Simulation summary

formula  space group  case  theory  remark  electron affinity χ [eV]  expt.
β-indium(II) selenide  -  2D sheet, 2 layers  HSE06@PBE  -  4.31  InSe (layered, R3m): electron affinity = 4.45 eV (few layers)
Ga$_{2}$RaBr$_{6}$  #146  2D sheet, 2 layers  r2SCAN+D3(BJ)+SOC  doubtful  3.27  -
Al$_{2}$Ga$_{2}$NP$_{3}$(11$\bar{2}$0) surface  #156  9.2 Å film  DFT (PBEsol)  -  3.86  -
Sr$_{2}$Sb$_{2}$Te(101) surface  #139  12.5 Å film  r2SCAN+SOC  -  2.54  -
PbCs$_{2}$Cl$_{2}$Br$_{2}$(100) surface  #139  8.4 Å film  DFT (r2SCAN)  -  2.37  -
BiSb$_{3}$S$_{2}$Te$_{4}$  #6  2D sheet, 1 layer  rev-vdW-DF2  doubtful  4.51  -
CdHgTe2  P3m1  (11-20) surface, 11.5 Å film  r2SCAN+rVV10  -  4.15  -
Ru$_{2}$CaO$_{6}$(11$\bar{2}$0) surface  #162  5.2 Å film  hybrid DFT (HSE06)  -  4.60  -
TiRbSe$_{2}$(001) surface  #15  5.5 Å film  DFT (PBEsol)  -  3.68  -
Bi$_{2}$Zn$_{2}$Ba(10$\bar{1}$1) surface  #164  10.8 Å film  DFT (r2SCAN)  -  3.45  -
14H-PbI2  P3m1  sheet, 3 layers  HISS  -  3.72  -
ordered In$_{0.4}$Ga$_{0.6}$As$_{0.4}$Sb$_{0.6}$(100) surface  #44  6.5 Å film  HISS  -  4.52  -